First-principles data

rhombohedral Li3Cu2Br6 in #166 / r²SCAN+rVV10 / volume: 21.1 Å^3/atom
hexagonal V2PdC in #194 / DFT-r2SCAN / volume: 11.7 Å^3/atom
tetragonal MgCoIn4 in #140 / DFT-r2SCAN / volume: 21.3 Å^3/atom
orthorhombic Ba5Ge2Te2 in #64 / r²SCAN+rVV10 / volume: 38.1 Å^3/atom
AgAsS2 in C2/c / DFT-r2SCAN / volume: 22.8 Å^3/atom [measured: AgAsS2 (R-3): volume = 21.44 Å³/atom (diffraction)]
ZrIrIn2 in Cmcm / DFT-r2SCAN / volume: 20.4 Å^3/atom
orthorhombic YTaO4 in #36 / DFT-r2SCAN / volume: 13.1 Å^3/atom [measured: YTaO4 (P2/c): volume = 12.21 Å³/atom (diffraction)]
LiGd2MoO6 in C2/m / r²SCAN+U / volume: 11.9 Å^3/atom
PbMnIrO6 in P-31c / r²SCAN+U / volume: 13.1 Å^3/atom
monoclinic BaPd6O12 in #12 / DFT-r2SCAN / volume: 12.3 Å^3/atom
δ-Ga in #166 / DFT-r2SCAN / volume: 18.2 Å^3/atom [measured: volume = 18.44 Å³/atom (191 K, diffraction)]
orthorhombic Sc5Re8Si12 in #38 / DFT-r2SCAN / volume: 14.9 Å^3/atom
YScPd4Sn2 in R-3m / DFT-r2SCAN / volume: 18.5 Å^3/atom
monoclinic Tl5Rh2Cl12 in #12 / r²SCAN+rVV10 / volume: 25.4 Å^3/atom
monoclinic PtInGa4 in #11 / DFT-r2SCAN / volume: 18.5 Å^3/atom
tetragonal Pd3Ag4Bi in #139 / DFT-r2SCAN / volume: 17.6 Å^3/atom
rhombohedral Cs2KNp3O12 in #166 / DFT-r2SCAN / volume: 18.9 Å^3/atom
rhombohedral SrIr2CuGa4 in #166 / DFT-r2SCAN / volume: 17.9 Å^3/atom
orthorhombic SbSeBr in #62 / r²SCAN+rVV10 / volume: 29.3 Å^3/atom
tetragonal TiMnPd6 in #123 / DFT-r2SCAN / volume: 14.8 Å^3/atom
Cs2WBrF6 in C2/m / r²SCAN+U / volume: 23.4 Å^3/atom
Y3ZnS in Pnma / r²SCAN+rVV10 / volume: 24.8 Å^3/atom
orthorhombic Ag2NiI4 in #42 / r²SCAN+U+rVV10 / volume: 34.4 Å^3/atom
monoclinic Ca2MnRh2 in #15 / DFT-r2SCAN / volume: 20.9 Å^3/atom